| Formula | Symmetry | Case | Method | Remark | Result | lab value |
|---|---|---|---|---|---|---|
| scheelite-type CaWO4 | - | - | r2SCAN+rVV10 | - | formation energy -2.91 eV/atom | formation enthalpy -1645.2 kJ/mol, or -2.8418 eV/atom (single crystal, 298 K) |
| Ga3Al2Bi2Sb3 | C2, No. 5 | - | HSE06 hybrid DFT | - | hole mass (harmonic mean over directions) 0.063 m_e; energy of mixing from Ga3Al2Sb5 and Ga3Al2Bi5 in the C2 structure 5.967 meV/atom | - |
| Co3Si | Fm-3m | - | optB88-vdW | - | calculated band gap 0.00 eV | Co3Si (phase not stated): band gap 0 eV (metallic, no gap) |
| Sr2AgAu4Sb3 | P-4m2, No. 115 | - | optB88-vdW | - | density of states within about 0.2 eV of the Fermi level 0.313 states/eV per atom | - |
| BeZn3Te4 | P3m1, No. 156 | - | r2SCAN meta-GGA | without LO-TO splitting | highest zone-center phonon 457 cm-1 | - |
| ScTiIr | P-62m, No. 189 | - | r2SCAN+SOC | - | density of states within about 0.2 eV of the Fermi level 1.044 states/eV per atom | - |
| Hf2ZrPbSe8 | P3m1 | - | rVV10 | - | density of states within about 0.4 eV of the Fermi level 0.225 states/eV per atom; shear modulus (Hill average) 15.71 GPa; Young's modulus (Hill average) 40.80 GPa; elastic constant C11 95.04 GPa; elastic constant C12 26.06 GPa; elastic constant C13 13.86 GPa | - |
| A15 Ti3Pt | - | - | SevenNet-0 (machine-learned potential) | - | lowest optical phonon at the zone centre (negative if imaginary) 70.81 cm⁻¹ | - |
| Cs5AuO2Se | P4/mmm, No. 123 | - | DFT-LDA | - | volume 33.7 Å³/atom | - |
| B11 AgTi | P4/nmm | - | r2SCAN meta-GGA | - | formation energy -0.06 eV/atom | formation enthalpy -3.199 kJ/mol (powder, direct synthesis calorimetry) |
| W2Pt | I4/mcm, No. 140 | same cell size and shape as W2Co | DFT (PBEsol) | - | density of states within about 0.2 eV of the Fermi level 0.598 states/eV per atom | - |
| SnPbGe3Si3 | Pm | +1% biaxial strain in the (001) plane | DFT (PBEsol) | - | lowest optical phonon at the zone centre (negative if imaginary) 38.27 cm⁻¹ | - |